{"formula": "1T-niobium(IV) selenide", "case": "+2.4% strain applied along the [11-20] axis", "xc": "r²SCAN+D3(BJ)", "cell volume per atom [Å^3/atom]": 22.1, "expt.": "unstrained NbSe2 (P-6m2): volume 21.56 Å³/atom (diffraction)"}
{"formula": "Sc3Se2S2", "sg": "C2/m", "xc": "PET-OMat-S (machine-learned potential)", "cell volume per atom [Å^3/atom]": 22.4}
{"formula": "Ni7Ta", "sg": "C2/m", "case": "ferromagnetic (010) planes stacked antiferromagnetically", "xc": "PBEsol", "cell volume per atom [Å^3/atom]": 11.1}
{"formula": "PtIn4", "sg": "Im-3m", "xc": "optB88-vdW", "cell volume per atom [Å^3/atom]": 27.0}